Crystal; Space group; Case; Theory; Remark; Result; measured
MoNb2TaC4; Pmmm; -; DFT (PBEsol); -; formation energy per atom -0.47 eV atom⁻¹; -
Cu2Nb2Sr; I4/mmm; -; HSE06 hybrid DFT; -; lowest zone-centre optic mode frequency (negative when imaginary) -82.61 cm^-1; -
In2PdPtTi2; P-6m2; -; DFT-LDA; -; average volume per atom 16.5 Å^3/atom; -
Ge2As2Te5; P-3m1; -1.5% uniaxial strain along [11-20]; rVV10; -; average volume per atom 28.9 Å^3/atom; -
SnIn2Se5; P1; -; HSE06 hybrid DFT; -; average volume per atom 34.3 Å^3/atom; -
InAl4SbAs4; Imm2; +1.5% biaxial strain in the (001) plane; DFT (PBEsol); -; calculated Eg 0.84 eV; -
BiGaO2S; P4mm; -; HSE06 hybrid DFT; -; formation energy per atom -1.25 eV atom⁻¹; -
stannite-type ZnCu2GeSe4; -; ε_[100] = -1.2%, uniaxial; r2SCAN meta-GGA; -; lowest zone-centre optic mode frequency (negative when imaginary) 62.43 cm^-1; -
OsV2; P-3m1; -; optB88-vdW; -; DOS within ~0.2 eV of EF 0.597 states/eV per atom; -
Zn2Cd2SSe2Te; P1; -; PET-OMat-S (machine-learned potential); -; formation energy per atom -0.61 eV atom⁻¹; -
YSeCl; F-43m; in the LaSeCl lattice; HSE06 hybrid DFT; -; calculated Eg 3.48 eV; -
Y2LaF3At6; Cm; -; HSE06+D3(BJ); without LO-TO splitting; highest Γ-point phonon frequency 287 cm^-1; -
VMoS4; P-6m2; -; SCAN; -; magnetization M 0.16 Bohr magnetons per atom; -
CdNaPO4; I-4; under biaxial strain of -3% in the (100) plane; DFT (PBEsol); -; average volume per atom 15.0 Å^3/atom; unstrained CdNaPO4 (Pna21): volume 12.71 Å³/atom (diffraction)
galena (PbS); Fm-3m; under biaxial strain of -2% in the (111) plane; DFT (PBEsol); -; lowest zone-centre optic mode frequency (negative when imaginary) 70.15 cm^-1; -
BiAg4K2As; Pmm2; -; r2SCAN meta-GGA; without LO-TO splitting; highest Γ-point phonon frequency 172 cm^-1; -